DFT results

compound	symmetry	case	functional	remark	result	lab value
ordered W$_{0.5}$Mo$_{0.5}$Ge$_{2}$	Cmme, No. 67	-	GGA-PBEsol	-	volume 14.9 Å³ per atom	-
ordered AlP$_{0.5}$Sb$_{0.5}$	P3m1, No. 156	(11$\bar{2}$0) surface plane, 18.4 Å thick	r²SCAN+D3(BJ)	doubtful: it includes the strain energy of another functional's geometry	surface formation energy 0.65 J m-2	-
kesterite-type Cu$_{2}$ZnSnSe$_{4}$	-	neutral Cu vacancy defect (Vac$_{\mathrm{Cu}}$) (site 2 of 2), 32 atoms per supercell	AM05	-	calculated energy gap between occupied and unoccupied states 0.000 eV	-
Cu$_{3}$Sn	P6$_{3}$/mmc, No. 194	(0001) surface plane, 6.3 Å thick	DFT-LDA	doubtful: it includes the strain energy of another functional's geometry	surface formation energy 1.60 J m-2	-
ordered Cd$_{0.5}$Zn$_{0.5}$Se	P3m1, No. 156	(11$\bar{2}$0) surface plane, 6.1 Å thick	r²SCAN+D4	doubtful: it includes the strain energy of another functional's geometry	surface formation energy 0.43 J m-2	-
Ge$_{2}$BiSbTe$_{5}$	Cm, No. 8	-	r²SCAN	doubtful: the gap is so narrow that the bands may be inverted	electron band mass 0.13 m₀	-
TiS$_{2}$	I$\bar{4}$2d, No. 122	(110) surface plane, 9.6 Å thick	r²SCAN	doubtful: the cells may differ in a second way, such as a distortion that only some of them made, so their differences needn't come from the stated change	calculated smallest direct gap 1.454 eV	-
InAl$_{2}$N$_{2}$P	P3m1, No. 156	Ge replacing N (Ge$_{\mathrm{N}}$) (next to 1 Al), substitution level 1/8	r²SCAN	-	unit-cell edge length a 3.516 Å; c lattice constant 8.984 Å; mean dopant–nearest-neighbour distance 2.319 Å; relative variation of the volume per atom 5.248 %	-
Cd4S3Se	Cm	(010) surface, 6.4 Å film	PBE0@PBE	-	CBM depth below vacuum 3.54 eV	-
Rb$_{2}$AgInBr$_{3}$Cl$_{3}$	Fmm2, No. 42	-	PET-MAD-S 1.6 (machine-learned potential)	doubtful: the cell and its end members may not have kept one structure	excess enthalpy over a mechanical mixture of Fm$\bar{3}$m Rb$_{2}$AgInBr$_{6}$ and Fm$\bar{3}$m Rb$_{2}$AgInCl$_{6}$ 4.057 meV atom⁻¹	-
ZrTiN2	P4/mmm	(110) surface, 6.7 Å film	r²SCAN	-	WF 2.34 eV	-
ordered W$_{0.5}$Mo$_{0.5}$S$_{2}$	C2/m, No. 12	ultrathin sheet, N = 2 layers	DFT-LDA	-	ionization energy 5.59 eV	-
ordered Hg$_{0.75}$Zn$_{0.25}$Se$_{0.5}$Te$_{0.5}$	Cm, No. 8	-	GGA-PBEsol	-	volume 29.8 Å³ per atom	-
NaCl	R$\bar{3}$m, No. 166	-	HSE06@PBE	-	calculated E$_{g}$ 6.49 eV	NaCl (Fm-3m): band gap 8.97 eV
PbCdTe$_{2}$	R$\bar{3}$m, No. 166	Bi replacing Pb (Bi$_{\mathrm{Pb}}$), substitution level 1/7	SevenNet-l3i5 (machine-learned potential)	-	energy of substitution 0.42 eV	-
Hf$_{5}$GeN$_{8}$	R$\bar{3}$m, No. 166	-	BLYP	doubtful: it includes the strain energy of another functional's geometry	excess enthalpy over a mechanical mixture of Fd$\bar{3}$m Ge$_{3}$N$_{4}$ and Fd$\bar{3}$m Hf$_{3}$N$_{4}$ 95.12 meV atom⁻¹	-
Ag$_{2}$BiO$_{3}$	Pc, No. 7	Hg replacing Ag (Hg$_{\mathrm{Ag}}$) (site 1 of 4), substitution level 1/8	PBE+D3(BJ)	-	calculated maximum gap around the Fermi energy 0.795 eV; calculated energy gap between occupied and unoccupied states 0.000 eV	undoped Ag2BiO3 (orthorhombic Pnn2): band gap 1.25 eV (ceramic, spectroscopic ellipsometry)
Ru	Fm$\bar{3}$m, No. 225	-	GGA-PBEsol	-	near-Fermi-level density of states (DOS, window half-width ≈ 0.2 eV) 1.045 states/eV per atom; average v$_{F}$ 6.956 10⁵ m/s	-
Cd$_{3}$F$_{2}$Br$_{4}$	I4/mmm, No. 139	-	PET-MAD-S 1.6 (machine-learned potential)	without LO-TO splitting	highest-frequency Γ mode without LO–TO splitting 509 cm^-1	-
MgO	Pm-3n	(001) surface, 9.4 Å film	GGA-PBE	-	average nearest-neighbor distance ⟨d$_{NN}$⟩ 1.932 Å; vertical distance between the film's topmost and bottommost nuclei 8.583 Å; shortest interatomic distance d$_{min}$ 1.880 Å	-
Sr$_{2}$RuFeO$_{6}$	Fm$\bar{3}$m, No. 225	-	r²SCAN	not the ground state; doubtful: the cell isn't fully relaxed	near-Fermi-level density of states (DOS, window half-width ≈ 0.4 eV) 0.614 states/eV per atom; spin polarization near the Fermi level 16.52 %; max. atomic spin moment m$_{s}$ 4.005 μB	-
zinc-blende CdSe	F-43m	(110) surface, 11.0 Å film	PBE+D3(BJ)	-	ionization energy 5.69 eV	CdSe (wurtzite, P63mc): ionisation energy 6.62 eV ((110) face, photothreshold)
InAlAsSb	Pmm2	Hg substituting for In, 1 in 8	revPBE	-	calculated energy gap between occupied and unoccupied states 0.000 eV	-
ordered In$_{0.25}$Ga$_{0.75}$Se$_{0.625}$S$_{0.375}$	P3m1, No. 156	neutral Se vacancy defect (Vac$_{\mathrm{Se}}$) (site 5 of 5), 48 atoms per supercell	PBE+D3(BJ)	-	average outward displacement of the defect's nearest neighbors -0.341 Å; max. displacement of host atoms 0.343 Å	-